First-principles data

Task: estimate the r²SCAN result for Zr3Ga (space group Pm-3m).
Answer: ΔEf -0.36 eV atom⁻¹

Q: What does r2SCAN+D4 give for Bi4O3Te3 (space group R3m, No. 160) (remark: doubtful: it includes the strain energy of another functional's geometry)?
A: The ΔEf is -0.56 eV atom⁻¹.

Q: What does PET-OMat-S (machine-learned potential) give for CdAu5P (space group P4/mmm, No. 123)?
A: The ΔEf is 0.00 eV atom⁻¹.

Experimentally, Cu2ZnSnS4 (I-4) has a formation enthalpy of -468 kJ/mol, or -0.606 eV per atom (at 298 K, by reaction calorimetry from simple sulphides).
Task: estimate the r²SCAN result for primitive-mixed CuAu copper zinc tin sulfide.
Answer: ΔEf -0.58 eV atom⁻¹

Task: estimate the SevenNet-l3i5 (machine-learned potential) result for Pt3SeS3Te2 (space group P3m1, No. 156) (remark: doubtful: it includes the strain energy of another functional's geometry).
Answer: ΔEf -0.30 eV atom⁻¹

Q: What does RPA@r2SCAN give for CuLi2IrH6 (space group P-3m1)?
A: The ΔEf is -0.24 eV atom⁻¹.

Experiment gives MgNi2 (P63/mmc) a formation enthalpy of -55.2 kJ/mol.
Q: What does r²SCAN give for MgNi2 (space group Fd-3m, No. 227)?
A: The ΔEf is -0.17 eV atom⁻¹.

Q: What does PET-OMat-S (machine-learned potential) give for Y2Rh5P2 (space group P4/mmm, No. 123)?
A: The ΔEf is -1.00 eV atom⁻¹.

Q: What does r²SCAN give for ScHf5N4 (space group C2/m, No. 12)?
A: The ΔEf is -1.65 eV atom⁻¹.

Q: What does LAK give for MoIr3Co2 (space group P-6m2) (remark: doubtful: it includes the strain energy of another functional's geometry)?
A: The ΔEf is -0.11 eV atom⁻¹.

Task: estimate the vdW-DF2 result for Ag3Ni3Al (space group R3m, No. 160) (remark: doubtful: it includes the strain energy of another functional's geometry).
Answer: ΔEf 0.12 eV atom⁻¹

Task: estimate the PBEsol result for SnPSe2 (space group P2_1/m, No. 11).
Answer: ΔEf -0.14 eV atom⁻¹

Task: estimate the r²SCAN result for VMoB2 (space group Amm2, No. 38).
Answer: ΔEf -0.73 eV atom⁻¹

Q: What does PBEsol give for Ca3In4O9 (space group R32, No. 155)?
A: The ΔEf is -2.11 eV atom⁻¹.

Q: What does SevenNet-l3i5 (machine-learned potential) give for Ca3MgGa16 (space group Pm)?
A: The ΔEf is -0.25 eV atom⁻¹.

Q: What does LDA give for SrCuSn (space group P6_3/mmc, No. 194) (remark: doubtful: it includes the strain energy of another functional's geometry)?
A: The ΔEf is -0.40 eV atom⁻¹.

Task: estimate the PBEsol result for Co8NiAg (space group P3m1, No. 156).
Answer: ΔEf 0.12 eV atom⁻¹

Task: estimate the LDA result for Mn2SiGe (space group P2_1, No. 4) (remark: doubtful: it includes the strain energy of another functional's geometry).
Answer: ΔEf -0.32 eV atom⁻¹

Task: estimate the SCAN+rVV10 result for Pb5SSeTe3 (space group R3m) (remark: doubtful: it includes the strain energy of another functional's geometry).
Answer: ΔEf -0.25 eV atom⁻¹

Task: estimate the WC result for Ti2Ni6B (space group Fm-3m, No. 225).
Answer: ΔEf -0.38 eV atom⁻¹

Q: What does PBEsol give for Au2ZnSiSe2Te2 (space group C2, No. 5)?
A: The ΔEf is -0.14 eV atom⁻¹.

Q: What does HSE06 give for Sr4As2ClBr (space group P-1, No. 2) (P-1 order)?
A: The ΔEf is -1.80 eV atom⁻¹.

Task: estimate the TPSS result for Sn6GeSi3 (space group R3m, No. 160) (remark: doubtful: it includes the strain energy of another functional's geometry).
Answer: ΔEf 0.16 eV atom⁻¹

Q: What does r²SCAN give for Pd3Pt3Ge8 (space group Pm) (Pm order with 75% unlike pairs)?
A: The ΔEf is -0.32 eV atom⁻¹.

Task: estimate the PBEsol result for BaAuP (space group P-6m2, No. 187) (remark: doubtful: it includes the strain energy of another functional's geometry).
Answer: ΔEf -0.94 eV atom⁻¹

Q: What does PET-MAD-S 1.6 (machine-learned potential) give for Mg2Hg3S5 (space group I-4m2, No. 119)?
A: The ΔEf is -0.80 eV atom⁻¹.

When PbO2 (P42/mnm) is measured, the formation enthalpy is -277.4 kJ/mol (plattnerite, 298.15 K).
Q: What does RPA@r2SCAN give for β-PbO2 (space group P42/mnm)?
A: The ΔEf is -0.94 eV atom⁻¹.

Task: estimate the HSE06 result for Mg2Pb3GeSn2Te8 (space group C2/m, No. 12).
Answer: ΔEf -0.45 eV atom⁻¹

Task: estimate the r2SCAN-L result for KBiSSe (space group Cm, No. 8) (remark: doubtful: it includes the strain energy of another functional's geometry).
Answer: ΔEf -0.91 eV atom⁻¹

Q: What does SevenNet-0 (machine-learned potential) give for GaAl4B3As8 (space group Cm, No. 8)?
A: The ΔEf is -0.12 eV atom⁻¹.

Q: What does rMS-RPBEl give for Cr7Ga (space group I4/mmm) (remark: doubtful: it includes the strain energy of another functional's geometry)?
A: The ΔEf is 0.14 eV atom⁻¹.

Q: What does PET-MAD-S 1.6 (machine-learned potential) give for Pb3Zn2STe4 (space group R3m, No. 160)?
A: The ΔEf is -0.43 eV atom⁻¹.